DFT results

Cu5Al (space group Cmmm), on the lattice of Ni5Al
functional: DFT-r2SCAN
remark: without LO-TO splitting
highest zone-center phonon: 359 cm-1

CaGeNiSi2 (space group I4mm, No. 107)
functional: PET-OMat-S (machine-learned potential)
remark: without LO-TO splitting
highest zone-center phonon: 341 cm-1

CdCu2PbS2Se2 (space group Fmm2, No. 42), lattice fixed to that of Cu2CdVS2Se2
functional: DFT-r2SCAN
remark: without LO-TO splitting
highest zone-center phonon: 333 cm-1

MgAlGaSnAs4 (space group I-4), at 4 GPa
functional: PBEsol+D3(BJ)
remark: without LO-TO splitting
highest zone-center phonon: 375 cm-1

Cr2Co (space group Fd-3m)
functional: DFT-r2SCAN
remark: without LO-TO splitting
highest zone-center phonon: 308 cm-1

Al5N2As3 (space group I-4m2)
functional: PET-OMat-S (machine-learned potential)
remark: without LO-TO splitting
highest zone-center phonon: 559 cm-1

BeAg2SnSe4 (space group I-4)
functional: DFT-r2SCAN
remark: without LO-TO splitting
highest zone-center phonon: 456 cm-1

MgO6Ta2 (space group C2/m, No. 12)
functional: DFT-r2SCAN
remark: without LO-TO splitting
highest zone-center phonon: 872 cm-1

C16 Zr2Ni (space group I4/mcm)
functional: DFT-PBEsol
remark: without LO-TO splitting
highest zone-center phonon: 226 cm-1

HfPd2TiW2 (space group Imm2, No. 44)
functional: DFT-HSE06
remark: without LO-TO splitting
highest zone-center phonon: 296 cm-1

PbTe (space group P6_3/mmc, No. 194), ε_[11-20] = +0.8%, uniaxial
functional: DFT-PBEsol
remark: without LO-TO splitting
highest zone-center phonon: 107 cm-1
experiment: unstrained PbTe (rock salt, Fm-3m): highest zone-centre phonon = 18 cm⁻¹ (5 K, optical spectroscopy)

AgLa3 (space group P4/mmm, No. 123)
functional: PET-OMat-S (machine-learned potential)
remark: without LO-TO splitting
highest zone-center phonon: 89 cm-1

CdGaInSe2Te2 (space group C2, No. 5), under 2 GPa pressure
functional: DFT-PBEsol
remark: without LO-TO splitting
highest zone-center phonon: 242 cm-1

Ir2Mg4Sc3Y (space group Amm2, No. 38), ε_biax = -0.75% in the (010) plane
functional: DFT-r2SCAN
remark: without LO-TO splitting
highest zone-center phonon: 265 cm-1

Co2MoTa3 (space group Fmm2, No. 42)
functional: DFT-r2SCAN
remark: without LO-TO splitting
highest zone-center phonon: 346 cm-1

Mg4S2SeTe (space group Cm, No. 8)
functional: MACE-MPA-0 (machine-learned potential)
remark: without LO-TO splitting
highest zone-center phonon: 303 cm-1

F6LiMoRb2 (space group Fm-3m, No. 225)
functional: PET-OMat-S (machine-learned potential)
remark: without LO-TO splitting
highest zone-center phonon: 488 cm-1

CaCdTe2 (space group P4/mmm, No. 123)
functional: HISS
remark: without LO-TO splitting
highest zone-center phonon: 190 cm-1

Al2CaS4 (space group R-3m, No. 166), under +4.5% shear between [1-100] and [0001]
functional: PET-OMAD-S+D3(BJ) (machine-learned potential)
remark: without LO-TO splitting
highest zone-center phonon: 588 cm-1

Al3Ni2Pt (space group Cmmm, No. 65), lattice fixed to that of Ni2CuAl3
functional: EAM (force field)
remark: without LO-TO splitting
highest zone-center phonon: 317 cm-1

AlCaOP (space group P6_3mc, No. 186)
functional: SOGGA11
remark: without LO-TO splitting
highest zone-center phonon: 785 cm-1

P2STe2 (space group R-3m, No. 166)
functional: DFT (LDA)
remark: without LO-TO splitting
highest zone-center phonon: 344 cm-1

O2SrZn (space group Pnma, No. 62), under 8 GPa pressure
functional: DFT-PBEsol
remark: without LO-TO splitting
highest zone-center phonon: 605 cm-1

Al4As8Ga3In (space group R3m, No. 160)
functional: DFT-r2SCAN
remark: without LO-TO splitting
highest zone-center phonon: 387 cm-1

AsF4O4Sb3 (space group P1, No. 1)
functional: SevenNet-0+D3(BJ) (machine-learned potential)
remark: without LO-TO splitting
highest zone-center phonon: 660 cm-1

Br3ClGeK2 (space group Immm, No. 71), lattice fixed to that of Rb2GeClBr3
functional: DFT-HSE06
remark: without LO-TO splitting
highest zone-center phonon: 121 cm-1

beta-MoSi2 (space group P6_222, No. 180), ε_biax = +1.2% in the (10-10) plane
functional: DFT-r2SCAN
remark: without LO-TO splitting
highest zone-center phonon: 404 cm-1
experiment: unstrained MoSi2 (I4/mmm): highest zone-centre phonon = 440 cm⁻¹ (Raman scattering)

MgO5Ti2 (space group Cmcm, No. 63)
functional: DFT-PBEsol
remark: without LO-TO splitting
highest zone-center phonon: 974 cm-1
experiment: highest zone-centre phonon = 784 cm⁻¹ (at room temperature, by Raman spectroscopy, on a powder)

Y2Ni2Ga (space group Immm), +1.5% biaxial strain in the (001) plane
functional: DFT-r2SCAN
remark: without LO-TO splitting
highest zone-center phonon: 185 cm-1

theta-Al2O3, under 4.5 GPa pressure
functional: DFT-r2SCAN
remark: without LO-TO splitting
highest zone-center phonon: 867 cm-1
experiment: Al2O3 (corundum, R-3c) at ambient pressure: highest zone-centre phonon = 751 cm⁻¹ (ceramic, Raman backscattering)

PRbZn (space group P-6m2, No. 187)
functional: DFT-PBEsol
remark: without LO-TO splitting
highest zone-center phonon: 319 cm-1

Pb5Se4Te (space group R-3m, No. 166), ε_biax = +1% in the (0001) plane
functional: DFT-HSE06
remark: without LO-TO splitting
highest zone-center phonon: 145 cm-1